DFT results

Compound, Space group, observed, Theory, Result
IrCu₂Al₄, Cmmm, -, r2SCAN meta-GGA, reflectance (450 nm) 52 %; reflectance (550 nm) 47 %; reflectance (633 nm) 45 %; reflectance (650 nm) 45 %
BaCa2LaAu4, R-3m, -, r2SCAN meta-GGA, wavelength (dip in reflectance) 450 nm; reflectance (dip in reflectance) 20 %
RbBe₂P₃O₁₀, C2/c, -, r2SCAN meta-GGA, elastic constant (C46) -3.2 GPa
BaSr2Ni, Cmcm, -, r2SCAN+rVV10, reflectance (450 nm) 56 %; reflectance (550 nm) 56 %; reflectance (633 nm) 57 %; reflectance (650 nm) 58 %
La2PdAu3Sn2, P3m1, -, r2SCAN meta-GGA, interband ε2 (0.5 eV) 100; interband ε2 (0.75 eV) 40; interband ε2 (1 eV) 16; interband ε2 (1.25 eV) 13; interband ε2 (1.5 eV) 12; interband ε2 (2 eV) 13
LaPdBi, P63mc, "LaPdBi (F-43m): band gap = 0.05 eV (polycrystal, thermal activation of resistivity above room temperature)", HSE06 hybrid DFT, calculated band gap with spin-orbit coupling 0.00 eV
bismuth oxysulfide, P3̄m1, -, r2SCAN meta-GGA, formation energy -1.00 eV per atom
Ba₂AgAs, R3̄m, -, r2SCAN+rVV10 shifted to the HSE06 gap, refractive index at long wavelengths 3.09; electronic permittivity 9.53; refractive index at 589 nm 4.14; birefringence at long wavelengths 0.083; birefringence at 589 nm 0.070; onset of direct absorption at 1 per μm 1.21 eV
LaCo₂In₅, Immm, -, r2SCAN meta-GGA, volume 21.8 Å³ per atom
KUVO6, P21/c, -, r2SCAN meta-GGA, distance to the next valence band 0.00 eV
AgV2F12, P-1, -, HSE06 hybrid DFT, sizes of the largest moments within atomic spheres (Ag) 0.65 μB
Mg₂Ru₅P₃, Cmc2₁, -, r2SCAN meta-GGA, states at the Fermi level 0.37 per eV per atom
Sc4CuZnGa2, R-3m, -, r2SCAN meta-GGA, bulk modulus 88 GPa
MnSeS, R3m, -, r2SCAN+rVV10, field gradient Vzz (Mn) 0.50 ×10²¹ V/m²; field gradient's asymmetry (Mn) 0.88; quadrupole coupling size (Mn) 3.95 MHz; highest NQR line (Mn) 1.07 MHz; field gradient Vzz (Se) -5.45 ×10²¹ V/m²; field gradient's asymmetry (Se) 0.16
ZnTiF₆·6H₂O, R3̄, -, r2SCAN+rVV10, shear modulus 9.2 GPa; Young's modulus 20.0 GPa; Poisson ratio 0.09; density 2.23 g/cm³; hydrostatic bulk modulus 8.2 GPa; universal anisotropy index 1.7
Rb₂Ag₂ZrS₄, C222, -, r2SCAN+SOC, valence spin splitting 11 meV; conduction spin splitting 0.00 meV
Zr₅RuSb₂, I4/mcm, -, r2SCAN meta-GGA, formation energy -0.66 eV per atom
V7Cr, I4/mmm, -, r2SCAN meta-GGA, unscreened plasma energy of free electrons 6.14 eV; least unscreened plasma energy over polarisations 5.38 eV; lowest plasmon 7.00 eV; sunlight absorbed by an opaque piece 36 %; daylight through a 10 nm film 17 %; width of hyperbolic range 0.00 eV
SrLaMg4, F-43m, -, r2SCAN meta-GGA, volume 29.7 Å³ per atom
Ra₃RhO₆, C2/m, -, r2SCAN meta-GGA, "sizes of spin moments (with spin-orbit coupling, Rh) 1.29 μB; sizes of spin moments (with spin-orbit coupling, O) 0.17 μB"
Cs₈O₃Br₂, C2/m, -, r2SCAN+rVV10, distance to the next valence band 0.00 eV
YMgZn₁₁, C2/m, -, r2SCAN meta-GGA, interband ε2 (3 eV) 16; interband ε2 (5 eV) 3.9
Rb3UNp2S6, C2/m, -, r2SCAN+rVV10, mean Bader charge (Rb) 0.79 e; mean Bader charge (U) 1.95 e; mean Bader charge (Np) 1.86 e; mean Bader charge (S) -1.34 e
Fe₃Ir₃Ga₂, Pmmm, -, r2SCAN meta-GGA, calculated band gap 0.00 eV
C₁₄H₁₅F₆IrO, P1̄, -, r2SCAN+rVV10, mean Bader charge (Ir) 0.64 e; mean Bader charge (H) 0.04 e; mean Bader charge (C) 0.28 e; mean Bader charge (O) -1.20 e; mean Bader charge (F) -0.67 e
PtSe₂Cl₂, C2/m, -, HSE06 hybrid DFT, calculated least direct gap 1.72 eV; calculated band gap with spin-orbit coupling 1.54 eV; calculated least direct gap with spin-orbit coupling 1.70 eV
SrZn₂AsN, Cmcm, -, r2SCAN meta-GGA, electron density of states mass 1.0 m_e; effective density of conduction states at 300 K 2.6e+19 per cm³; distance to the next conduction band 0.00 eV; hole mass 0.20 m_e; hole density of states mass 0.51 m_e; effective density of valence states at 300 K 9.2e+18 per cm³
MnPuCl₅, C2/c, -, r2SCAN+U+rVV10 shifted to the HSE06 gap, onset of direct absorption at 1 per μm 3.62 eV; calculated onset above band gap 0.32 eV; onset of direct absorption at 10 per μm 5.78 eV; direct absorption at 589 nm 0.00 per μm; efficiency of an ideal solar cell 0.5 μm thick by direct absorption 1.1 %
SrIn2NpF8, Pmmm, -, r2SCAN shifted to the HSE06 gap, calculated onset above band gap 0.35 eV; onset of direct absorption at 10 per μm 4.24 eV; direct absorption at 589 nm 0.071 per μm; efficiency of an ideal solar cell 0.5 μm thick by direct absorption 13.3 %
LaRhAs, P-6m2, -, r2SCAN meta-GGA, formation energy -1.25 eV per atom
CoRh₂Zn, P4/mmm, -, r2SCAN meta-GGA, mean Bader basin volume (Co) 10.2 Å³; mean Bader basin volume (Rh) 15.9 Å³; mean Bader basin volume (Zn) 10.7 Å³
Mn₂CrTaO₆, R3, -, r2SCAN+U, distance to the next valence band of its spin 0.00 eV